Simulation summary

ordered Si0.5Ge0.5 in Imm2 was studied in DFT-PBE, where its cell volume per atom equals 22.0 Å³ per atom.
ordered NiGe0.25Si0.75 in Pm (under uniaxial strain of +0.8% in the [001] direction) was studied in DFT-PBE, where its cell volume per atom equals 12.6 Å³ per atom.
Measurements on LiAg (Pm-3m) find a volume of 15.90 Å³/atom (diffraction). CsCl-type LiAg in Pm-3m was studied in CHGNet 0.3.0 (machine-learned potential), where its cell volume per atom equals 16.3 Å³ per atom.
Within DFT-PBEsol, ordered Ge0.125Si0.875C in P3m1 (under uniaxial strain of +2% in the [0001] direction) is found to have a cell volume per atom of 10.7 Å³ per atom.
ordered chalcopyrite SnZnP2 (under biaxial strain of +0.8% in the (100) plane) was studied in PET-OMAD-S+D3(BJ) (machine-learned potential), where its cell volume per atom equals 21.8 Å³ per atom.
Within DFT-PBE, PbGaTi6 in P-6m2 (under uniaxial strain of +3% in the [11-20] direction) is found to have a cell volume per atom of 17.7 Å³ per atom.
AlGa2ScN4 in P4mm was studied in MACE-MPA-0 (machine-learned potential), where its cell volume per atom equals 10.0 Å³ per atom.
IrRu4 in P-3m1 was studied in r2SCAN+rVV10, where its cell volume per atom equals 13.6 Å³ per atom.
In the lab, VTaO5 (Pnma) shows a volume of 16.19 Å³/atom (diffraction). Within PET-OMat-S (machine-learned potential), VTaO5 in I4mm is found to have a cell volume per atom of 17.6 Å³ per atom.
Within DFT-PBEsol, SnZrCa2O6 in Amm2 is found to have a cell volume per atom of 13.6 Å³ per atom.
ordered MoSe1.5Te0.5 in P-3m1 was studied in PET-OMat-S+D3(BJ) (machine-learned potential), where its cell volume per atom equals 20.9 Å³ per atom.
Within DFT-PBEsol, ordered HgBr0.5I0.5 in I4mm (under biaxial strain of +1% in the (110) plane) is found to have a cell volume per atom of 32.6 Å³ per atom.
Within PBE+rVV10L, Li4CaCdSn2 in R-3m is found to have a cell volume per atom of 20.3 Å³ per atom.
Measurements on unstrained CaFCl (P4/nmm) find a volume of 17.23 Å³/atom (diffraction). CaFCl in P4/nmm (under biaxial strain of +1.5% in the (001) plane) was studied in DFT (LDA), where its cell volume per atom equals 16.0 Å³ per atom.
Within PBE+D3(BJ), SnZrS2Se2 in P2/m is found to have a cell volume per atom of 23.5 Å³ per atom.
Within DFT-PBEsol, MnFeCoNi in Pmm2 is found to have a cell volume per atom of 10.6 Å³ per atom.
Measurements on unstrained C (Fd-3m) find a volume of 5.67 Å³/atom (diffraction). Within DFT-r2SCAN, C in Fd-3m (under biaxial strain of -1.5% in the (001) plane) is found to have a cell volume per atom of 5.5 Å³ per atom.
Within PBE+D3(BJ), InSe in R3m (P = 1.5 GPa) is found to have a cell volume per atom of 27.7 Å³ per atom.
Within DFT-PBEsol, HfTa2Nb3C6 in Cm (+3% biaxial strain in the (100) plane) is found to have a cell volume per atom of 11.6 Å³ per atom.
In the lab, SbFeO2F2 (C2/c) at ambient pressure shows a volume of 13.15 Å³/atom (293 K, diffraction). Within PET-OMat-S (machine-learned potential), SbFeO2F2 in C2/c (at 6 GPa) is found to have a cell volume per atom of 12.7 Å³ per atom.
Within r2SCAN+rVV10, BAlAsSb in P3m1 is found to have a cell volume per atom of 20.6 Å³ per atom.
CuAgCl2 in R-3m (P = 12 GPa) was studied in GFN1-xTB (tight binding), where its cell volume per atom equals 16.6 Å³ per atom.
Within rev-vdW-DF2, B2Se3 in R-3c is found to have a cell volume per atom of 21.1 Å³ per atom.
Hg2PbS2Se in I-4m2 was studied in PET-OMAD-S (machine-learned potential), where its cell volume per atom equals 29.4 Å³ per atom.